Formula, Symmetry, System, Theory, Computed Eg [eV], experimental value
CsHg2GaSe4, I222, -, hybrid DFT (HSE06), 2.33, -
hcp Co, -, shear strain of +1.5% between the [1-100] and [0001] directions, PBEsol+SOC, 0.00, "unstrained Co (P63/mmc): band gap 0 eV (a metal, no gap)"
SrLaSbS, R3m, on the lattice of SrLaAsS, HISS+SOC, 0.19, -
HfInN2, P4/mmm, -, DFT (LDA), 0.00, -